Simulation summary

- NbS2IBr (P-1, triclinic): HSE06+D3 (remark: without LO-TO splitting) highest Γ-point phonon frequency 613 cm-1
- cubic CsCdCl3 (Pm-3m): PBEsol+D3(BJ) calculated E_g^dir 2.390 eV [measured: CsCdCl3 (P63/mmc): optical gap = 4.75 eV (optical absorption)]
- Ba2Lu2O5 (Ima2, orthorhombic): LDA calculated band gap 2.2 eV
- Ga5AlP4As2 (P3m1), +2% uniaxial strain along [11-20]: WC E_strained − E_unstrained 2.903 meV/atom, uniaxial stress (tension positive) 2.154 GPa
- KNa2P (Pmmn), +1.5% biaxial strain in the (001) plane, other dimensions held: HSE06 (remark: without LO-TO splitting) highest Γ-point phonon frequency 228 cm-1
- YZn3Ni2 (Cmmm): PBEsol+SOC N(E) within ~0.2 eV of E_F 0.578 states/eV per atom
- HgGaI4 (P-1): r²SCAN+D3(BJ)+SOC enthalpy of formation -0.7 eV atom⁻¹
- Ta2HfMoP4 (P3m1, trigonal): r²SCAN+SOC N(E) within ~0.2 eV of E_F 0.259 states/eV per atom